crystal, space group, case, theory, calculated lowest direct bandgap [eV], measured
Al₂AsB₃N₄, Imm2, on the lattice of Al2B3N4P, DFT-HSE06, 1.212, -
Mg₃NSb, Pm3̄m, at 15 GPa, GLLB-SC, 2.089, "Mg3NSb (Pm-3m): smallest direct gap 1.3 eV (film, 295 K, optical absorption onset)"
MgMoN2, P63/mmc, "+2% uniaxial strain along [0001], other dimensions held", AM05, 1.734, -
ordered Hg₀.₅Zn₀.₅S₀.₅Te₀.₅, I2₁2₁2₁, "+1.5% uniaxial strain along [001], other dimensions held", DFT-PBEsol, 0.218, -